| compound | symmetry | case | functional | calculated direct gap Eg,dir [eV] | expt. |
|---|---|---|---|---|---|
| Y2Pd2BiSb | R3m | on the lattice of Y2Ni2BiSb | vdW-DF-cx | 1.230 | - |
| ZrPtS2Se2 | #10 | - | B3LYP | 1.840 | - |
| Sc3In2N5 | R-3m | - | HSEsol | 3.047 | - |
| HfTiO4 | P4/nbm | - | HSE | 4.706 | - |
| dihydrogen monoxide | #102 | ε_[001] = +1.2%, uniaxial | HSE | 7.640 | unstrained H2O (ice, P63/mmc): optical gap 7.4 eV (ultraviolet absorption edge) |
| Al2AsSb | P3m1 | on the lattice of Ga2AsSb | r²SCANh | 1.518 | - |
| ditantalum pentoxide | #139 | - | GGA-PBE | 1.576 | Ta2O5 (Amm2): band gap 4.0 eV (powder, diffuse reflectance) |
| monoclinic Ba2BiTaO6 | - | - | HSE06+D3(BJ)-ATM | 3.548 | Ba2BiTaO6 (R-3): band gap 3.2 eV (film, 40 nm, optical absorption) |
| YSc4N5 | #87 | (110) in-plane biaxial strain of -2% | HSE | 1.413 | - |
| SrPbHf2O6 | P4/mmm | - | B3LYP | 4.899 | - |
| chalcopyrite zinc tin diarsenide | - | - | PBE0 | 1.248 | band gap 0.67 eV |
| ordered Sn1.5Ge1.5N4 | #166 | (0001) in-plane biaxial strain of +2.25% | PBE+D3(BJ) | 0.680 | - |
| KZnSb | P63mc | - | HSE06@PBE | 1.019 | - |
| sodium hexachloroniobate(V) | - | atomically thin sheet, ε_biax = +3% in plane | GGA-PBEsol | 2.359 | - |
| ordered Mg0.25Cd0.25Zn0.5O | #160 | (11-20) in-plane biaxial strain of +2.25% | PBE+D3(BJ) | 0.469 | - |
| AsTaO4 | #65 | - | r²SCAN | 1.470 | - |
| Cd2ZnF6 | #164 | - | GGA-PBEsol | 3.345 | - |
| CuGaSSe | #9 | under 2 GPa | GGA-PBEsol | 0.606 | CuGaSSe (I-42d) at ambient pressure: band gap 2.08 eV (experimental value quoted from Samanta) |
| ordered W0.5Mo0.5Se2 | #51 | (001) in-plane biaxial strain of +0.5% | HSE06@PBE | 1.534 | unstrained W0.5Mo0.5Se2 (alloy, P63/mmc): smallest direct gap 1.56 eV (optical absorption at room temperature) |
| Cd2ZnS3 | #119 | under biaxial strain of +3% in the (001) plane, other dimensions fixed | HSE06@PBE | 2.033 | - |
| chlorine trifluoride | #36 | - | PBE0 | 5.580 | - |
| rubidium hydride | #225 | with the lattice vectors of CsH | GW (G0W0@PBE) | 5.292 | unstrained RbH (Fm-3m): band gap 4.91 eV (powder, optical transmission) |
| SnSb2O6 | R3 | +1.5% uniaxial strain along [11-20], other dimensions held | HSE06@PBE | 3.068 | - |
| ordered AlP0.75As0.25 | #160 | ε_[1-100] = -3%, uniaxial | GGA-PBE | 2.119 | - |
| HfZrO4 | P-4m2 | +2.25% shear strain between [110] and [001] | PW91 | 4.338 | - |
| HfTiS4 | P-3m1 | +2% biaxial strain in the (0001) plane | HSE | 0.965 | - |
| Ga3PAs2 | Pmm2 | - | HSE06@PBE | 1.738 | - |
| vacancy-ordered double perovskite cesium hexaiodoplatinate(IV) | - | - | RPBE | 0.599 | optical gap 1.3 eV (powder, UV-vis-NIR with integrating sphere) |
| rock-salt LiBr | Fm-3m | - | HSE06@PBE | 6.017 | band gap 7.6 eV |
| InGaS2 | P3m1 | - | rev-vdW-DF2 | 0.832 | - |
| InGaO3 | I4/mcm | - | DFT-LDA | 0.505 | InGaO3 (β-Ga2O3 type, C2/m): band gap 3.3 eV (approximate) |
| boron nitride | - | atomically thin sheet | HSE06@PBE | 6.117 | - |